First-principles data

[SCAN] SnCs2Cl2At2 (space group I4/mmm, tetragonal), under 0.5 GPa pressure: hole mass (harmonic mean over directions) = 0.324 m_e
[optB88-vdW] YPt3Ge (space group P4mm): energy of formation = -0.92 eV/atom
[MACE-MPA-0 (machine-learned potential)] CuFeBr2I2 (space group P1): bulk modulus = 6 GPa
[PET-OMat-S (machine-learned potential)] MoSi7C8 (space group P3m1): shear modulus (Hill average) = 131.7 GPa, Young's modulus (Hill average) = 326.5 GPa, elastic constant C11 = 421.8 GPa, elastic constant C12 = 116.5 GPa, elastic constant C13 = 82.89 GPa, elastic constant C33 = 475.6 GPa
[MVS] AlCdPTe (space group R3m, rhombohedral) (remark: doubtful): mean electron mass = 0.37 m_e
[PBEsol+SOC] Sn2VTiS8 (space group P-3m1, trigonal): net moment = 0.08 μB/atom
[PBEsol] Sn2LiNaCl6 (space group R3, rhombohedral): volume = 26.1 Å³/atom
[PBEsol] PdZrSb (space group Pnma, orthorhombic): volume = 19.2 Å³/atom; vs expt.: volume = 19.17 Å³/atom (diffraction)